Computed values

crystal, symmetry, case, theory, remark, volume per atom [Å3/atom], observed
FeRhCoSi, F-43m, -, DFT (r2SCAN), -, 12.2, -
Na4Be4AsP3, Imm2, -, HSE12, -, 17.5, -
Ta2Ge, I4/mmm, -, rVV10, -, 17.8, -
CuPt2Zn, I-4m2, -, PET-OMat-S (machine-learned potential), -, 14.4, -
Al2TaNbS8, Immm, -, DFT (r2SCAN), -, 19.9, -
Fe2Pt3Mn, C2/m, -, r2SCAN+rVV10, not the ground state, 14.1, -
Mg3ZnO4, Pmm2, -1.5% isotropic strain within the (001) plane, rigid-ion Morse (force field), -, 11.0, -
Sc4As3Se, Pm-3m, -, optB88-vdW, -, 20.5, -
Nb5In, P4/mmm, +3.6% biaxial strain in the (001) plane, AM05, -, 18.7, -
MgZn2O3, I4/mmm, +1.5% biaxial strain in the (001) plane, r2SCAN-L, -, 9.8, -
BaIn2O4, I41/amd, -, hybrid DFT (HSE06), -, 16.0, BaIn2O4 (P21/c): volume 14.68 Å³/atom (diffraction)
Ba3ZnN2O, P4/mmm, -, MACE-MPA-0+D3(BJ) (machine-learned potential), -, 21.9, -